Lattice constant a: calculated and measured

### LuFeO3 (P63cm)
| source | value | notes |
|---|---|---|
| PBE | 6.048 Å | calculated |
| lab | 5.993 Å | hexagonal |
| lab | 5.965 Å | - |

### shandite-type Rh3In2S2
| source | value | notes |
|---|---|---|
| r2SCAN | 5.634 Å | calculated |
| lab | 5.588 Å | 293 K, X-ray diffraction |

### EuNiGe3 (I4mm)
| source | value | notes |
|---|---|---|
| PBEsol | 4.286 Å | calculated |
| lab | 4.337 Å | BaNiSn3-type tetragonal, 300 K, powder XRD |
| lab | 4.338 Å | powder X-ray diffraction |

### Sr2Ag2CoO2Se2 (I4/mmm)
| source | value | notes |
|---|---|---|
| PBEsol | 3.966 Å | calculated |
| r2SCAN | 4.083 Å | calculated |
| lab | 4.102 Å | 298 K, powder neutron diffraction |